DFT results

| crystal | symmetry | case | functional | result | expt. |
|---|---|---|---|---|---|
| Ni$_{2}$PdMoGe$_{2}$ | P4mm | shear strain of +1.8% between the [110] and [001] directions | MACE-MPA-0 (machine-learned potential) | energy relative to the unstrained cell 0.865 meV/atom; shear stress 1.121 GPa | - |
| InN | P42/mnm | -1% biaxial strain in the (001) plane | TM | volume 16.2 Å³ per atom | unstrained InN (P63mc): volume = 15.39 Å³/atom (diffraction) |
| WSbBi | I4/mmm | under uniaxial strain of +1.6% in the [001] direction | SCAN | density of states within about 0.2 eV of the Fermi level 0.406 states/eV per atom | - |
| NbMoAl6 | Cmmm | - | PET-OMAD-S (machine-learned potential) | volume 15.2 Å³ per atom | - |
| Al$_{2}$CS | I$\bar{4}$2d | - | SevenNet-l3i5 (machine-learned potential) | volume 15.6 Å³ per atom | - |
| InCo$_{3}$AuNi | P$\bar{6}$m2 | - | HSE | theoretical band gap 0.00 eV | - |
| Ga$_{3}$Fe | P4$_{2}$/mnm | under uniaxial strain of -1.5% in the [100] direction | r²SCAN | mean electron effective mass 0.92 electron masses | - |
| Ga$_{2}$CoIr$_{2}$FeMn$_{2}$ | P$\bar{4}$m2 | - | GGA-PBEsol | density 12.47 g/cm³; mean distance to the nearest neighbour 2.526 Å; lattice constant a 4.136 Å; lattice constant c 5.828 Å; mean distance from the Mn site to its 8 nearest neighbours 2.530 Å | - |